- benitoite (BaO9Si3Ti): RPBE incompressibility 99 GPa [expt.: bulk modulus 117.9 GPa (benitoite, low-pressure hexagonal, single crystal, single-crystal X-ray diffraction compression)]
- columbite MnNb2O6: B3LYP electronic contribution to the dielectric constant 4.81